Simulation summary

chromite (FeCr2O4) | rVV10 | elastic constant C33: 230 GPa | elastic constant C44: 72.7 GPa | elastic constant C66: 72.7 GPa [experimental value: C44 = 116.7 GPa (chromite, single crystal, 298 K)]
D022 VNi3 (space group I4/mmm) | PBEsol | atomic volume: 10.8 A^3/atom [experimental value: volume = 11.14 Å³/atom (diffraction)]
orthorhombic Sr2SnS3F2 (space group Pnma) | vdW-DF2 | unit cell dimension a: 6.108 Å | cell parameter along the b axis: 19.434 Å | length of lattice vector c: 6.095 Å [experimental value: a = 5.936, b = 18.842, c = 5.949 Å (diffraction, on the paper's own axes)]
mohite (Cu2SnS3) | PBE+D3 | ΔEf: -0.33 eV atom⁻¹ [experimental value: formation enthalpy = -264 kJ/mol (from its formation enthalpy from sulphides)]
zinc-blende GaSb (space group F-43m) | RPBE | unit cell dimension a: 6.284 Å [experimental value: a = 6.096 Å (zincblende, 298 K)]
Th3P4-type La3S4 | optB86b-vdW | unit cell dimension a: 8.682 Å [experimental value: a = 8.73 Å]
tetragonal BaO2 (space group I4/mmm) | HSE06 | atomic volume: 16.6 A^3/atom [experimental value: volume = 16.52 Å³/atom (diffraction)]
rhombohedral TlBiTe2 (space group R-3m) | HSE06, corrected for spin-orbit coupling | ΔEf: -0.25 eV atom⁻¹
C15 ZrCo2 (space group Fd-3m) | LAK | spin magnetic moment μS on the zirconium atom: 0.54 μ_B | spin magnetic moment μS on the cobalt atom: 1.85 μ_B
trigonal TiBr2 (space group P-3m1) | rev-vdW-DF2 (remark: in its own antiferromagnetic order) | magnetization M: 0.00 Bohr magnetons per atom
Cd2SiO4 (space group Fddd) | r²SCAN0 | elastic constant C33: 311 GPa | elastic constant C44: 26.3 GPa | elastic constant C66: 45.5 GPa
zircon-type YCrO4 | PBE+U | effective isotropic shear modulus μ: 45.5 GPa | E_iso: 121 GPa | orientation-averaged Poisson's ratio: 0.335 | elastic constant C11: 194 GPa | elastic constant C12: 60.6 GPa | elastic constant C13: 83.5 GPa